Q: What does B3LYP+SOC give for Cd5 Mg2 S1 Te6 (space group R3m) (+2.4% equibiaxial strain in (0001))?
A: The calculated smallest direct gap is 1.125 eV, the energy relative to the unstrained cell is 8.341 meV/atom and the mean in-plane stress, positive in tension is 1.551 GPa.

Q: What does r²SCAN give for W4Nb7Mo intermetallic (space group I4/mmm) (lattice fixed to that of Ta4Nb7Mo) (remark: without LO-TO splitting)?
A: The highest zone-center phonon is 229 cm⁻¹.

Q: What does revTPSS give for ceria (CeO2)?
A: The volume is 13.4 Å³ per atom.
When it is measured, the volume is 13.19 Å³/atom (295 K, diffraction).

Task: estimate the PET-OMat-S (machine-learned potential) result for hafnium tin sulfide (HfSnS2) (space group R-3m).
Answer: elastic constant C44 29.94 GPa and Poisson's ratio (Hill average) 0.214

Q: What does r²SCAN give for Cd1 Ge1 Li2 Se4 (space group I-42m)?
A: The volume is 22.6 Å³ per atom.

Q: What does PET-OMat-S (machine-learned potential) give for Ba1 Cu1 Fe1 O5 Y1 (space group P4mm) (under uniaxial strain of -1% in the [001] direction) (remark: not the ground state)?
A: The volume is 13.4 Å³ per atom.

Task: estimate the HISS result for RbKLiBi intermetallic (space group P21/m).
Answer: calculated band gap 1.05 eV

Q: What does SevenNet-0 (machine-learned potential) give for Al3 As2 In2 Sb3 (space group R3m)?
A: The volume is 29.9 Å³ per atom.

Q: What does DFT-LDA give for NaYOsH6 (space group F-43m)?
A: The calculated band gap is 2.68 eV.

Q: What does r²SCAN give for Mo5Pt intermetallic (space group Cmmm)?
A: The bulk modulus is 273 GPa.

Q: What does evGW0@r²SCAN give for Ruddlesden-Popper Ba2SnO4?
A: The calculated band gap is 4.90 eV.

Task: estimate the HISS result for Nb3CuAg intermetallic (space group I4mm).
Answer: density of states within about 0.4 eV of the Fermi level 0.447 states/eV per atom and energy of mixing from Nb3Cu2 and Nb3Ag2 in the I4/mmm structure 7.059 meV/atom